SC16 gallium(III) arsenide (space group Pa-3), +1.5% biaxial strain in the (111) plane by GFN1-xTB (tight binding) (remark: without LO-TO splitting) → highest optical phonon frequency at Γ 229 1/cm [experiment: unstrained GaAs (F-43m): highest zone-centre phonon = 267.5 cm⁻¹ (zone-centre TO phonon)]
C1 Ge2 Pb2 Sn1 (space group I-4m2), +5.4% shear strain between [001] and [110] by WC → frequency of the lowest Γ-point optical mode (negative values denote imaginary frequencies) 34.53 1/cm